How well do first-principles methods describe alpha-Bi2Ti4O11?

### Band gap
| source | value | notes |
|---|---|---|
| expt. | 3.24 eV | optical gap, monoclinic, powder, UV-Vis diffuse reflectance |
| r2SCAN+U+rVV10 | 2.70 eV | calculated |
| G0W0@r2SCAN | 3.83 eV | calculated |
| GW (G0W0@r2SCAN) | 3.83 eV | calculated |
| DD-RSH-CAM with spin-orbit coupling | 4.43 eV | calculated |
| HSE | 3.60 eV | calculated |
| an optimally tuned hybrid with spin-orbit coupling | 3.81 eV | calculated |
| r2SCAN+rVV10 | 2.54 eV | calculated |
| r2SCANh | 3.39 eV | calculated |
| DD-r2SCANH with spin-orbit coupling | 3.88 eV | calculated |
| r²SCAN | 2.56 eV | calculated |
| r2SCAN+U | 2.71 eV | calculated |

### Volume
| source | value | notes |
|---|---|---|
| expt. | 12.19 Å³/atom | diffraction |
| expt. | 12.20 Å³/atom | diffraction |
| HSE | 12.25 Å³/atom | calculated |
| r2SCANh | 12.2 Å³/atom | calculated |
| r2SCAN+U+rVV10 | 12.2 Å³/atom | calculated |
| r²SCAN | 12.3 Å³/atom | calculated |
| r2SCAN+rVV10 | 12.14 Å³/atom | calculated |
| r2SCAN+U | 12.35 Å³/atom | calculated |

### Density
| source | value | notes |
|---|---|---|
| expt. | 6.1 g/cm³ | single crystal, pycnometric |
| r2SCANh | 6.29 g/cm³ | calculated |
| r2SCAN+U+rVV10 | 6.29 g/cm³ | calculated |
| r2SCAN+U | 6.21 g/cm³ | calculated |
| r²SCAN | 6.24 g/cm³ | calculated |
| r2SCAN+rVV10 | 6.32 g/cm³ | calculated |
| HSE | 6.26 g/cm³ | calculated |

### Static dielectric constant
| source | value | notes |
|---|---|---|
| expt. | 47 | ceramic, at microwave frequency |
| expt. | 51 | microwave dielectric ceramic |
| r2SCANh | 50.9 | calculated |
| HSE | 49.2 | calculated |
| r²SCAN | 55.8 | calculated |